Simulation summary

formula  space group  case  method  V/N [A^3/atom]  expt.
MoWGe2Si2  C2/m  -  DFT-LDA  14.0  -
Zn5CdS4Se2  P3m1  pressurized to 0.5 GPa  DFT-LDA  20.5  -
CuLaBaS2Se  Cmcm  -  PET-MAD-S 1.6 (machine-learned potential)  26.7  -
PtAu3  P4/mmm  -  r²SCAN  16.9  -
TiZrF4  Pm  -  rVV10  13.0  -
NbB4  C2/m  -  r²SCAN  9.1  -
ruthenium monosilicide  P4/nmm  -  OFR2  13.1  -
CrB-type ScSi  Cmcm  -2% uniaxial strain along [010]  HISS  17.6  -
half-Heusler CuMgSb  F-43m  -  r²SCAN  19.7  volume 19.55 Å³/atom (diffraction)
CsSrSb2As2  Pm  -  MACE-MPA-0 (machine-learned potential)  34.0  -
NbGaCa2O6  I4/m  -  HSE  11.5  -
CuAu5  P-3m1  -  EAM (force field)  16.2  -
AuLiO2  Cmcm  -  vdW-DF2  13.7  -
Mg5SSe4  I4/mmm  (001) in-plane biaxial strain of -1.5%  BEEF-vdW  20.1  -
CaCuIn2  Cmcm  at 1 GPa  GGA-PBEsol  21.2  CaCuIn2 (Cmcm) at ambient pressure: volume 22.09 Å³/atom (diffraction)
PdPtFe2  P4/mmm  (001) in-plane biaxial strain of +0.8%  r²SCAN  13.9  -